Computed values

PbMgS2 (C2/m) by PET-OMAD-S (machine-learned potential) => B0 61 GPa
SnAl5 (Cmmm) by WC => DOS near EF (about ±0.2 eV) 0.408 states/eV per atom
Ca4Au2BiP (P2/m) by LDA (remark: doubtful: it includes the strain energy of another functional's geometry) => heat of formation -0.92 eV atom⁻¹
MoNiO3 (R-3), ε_biax = -2% in the (0001) plane by r2SCAN => strain perpendicular to the (0001) plane 1.784 %
AgYBaS3 (Cmcm) by r2SCAN => heat of formation -1.92 eV atom⁻¹
ilmenite-type ZnGeO3 (R-3) by HSE06 => calculated lowest direct band-gap energy E_dir 4.635 eV
Cu2O3 (Fdd2), in the Ag2O3 lattice by HSE06 => calculated bandgap energy 1.13 eV
SnO (Pmn21), ε_biax = +1% in the (001) plane by rVV10 => volume 19.9 Å^3/atom; vs experiment: unstrained SnO (P4/nmm): volume 17.48 Å³/atom (diffraction)
InAlCd4Sr2Si2 (C2) by HSE06 => DOS near EF (about ±0.2 eV) 0.189 states/eV per atom
orthorhombic InLaO3, -2.25% strain applied along the [100] axis by LDA => calculated bandgap energy 2.80 eV
NbAl4 (R-3m) by MACE-MPA-0 (machine-learned potential) => single-crystal elastic constant C44 39.40 GPa, Poisson's ratio (Hill) 0.384, longitudinal wave velocity of the polycrystalline aggregate 5.961 km/s, vt (polycrystal) 2.587 km/s, elastic-constant Debye temperature TD 338.5 K
AlRuMnW (F-43m) by MACE-MPA-0 (machine-learned potential) => longitudinal wave velocity of the polycrystalline aggregate 5.801 km/s, vt (polycrystal) 2.919 km/s, elastic-constant Debye temperature TD 407.4 K